Q: What does r2SCAN meta-GGA give for BaPtSe3 [Pnma, No. 62]?
A: The theoretical minimum direct band gap is 0.77 eV and the theoretical Eg (with SOC) is 0.37 eV.

In experiments on Li2MgSnSe4 (orthorhombic diamond-like, Pmn21), the band gap is 2.62 eV (powder, 300 K, UV-vis-NIR diffuse reflectance). In experiments on Li2MgSnSe4 (orthorhombic), the band gap is 2.62 eV.
Task: estimate the HSE06 hybrid DFT result for Li2MgSnSe4 [P21].
Answer: theoretical minimum direct band gap 2.74 eV and theoretical Eg (with SOC) 2.63 eV